| formula | space group | case | theory | result | experiment |
|---|---|---|---|---|---|
| chromium mononitride | I4/mmm | - | r2SCAN | maximum local spin moment 2.656 μ_B | CrN (NaCl type): ordered moment = 2.4 μB (for Cr, low temperature, neutron diffraction) |
| L10 iron platinum | P4/mmm | +0.5% equibiaxial strain in (001) | PET-OMat-S (machine-learned potential) | atomic volume 13.0 Å³/atom | unstrained FePt (P4/mmm): volume = 13.80 Å³/atom (diffraction) |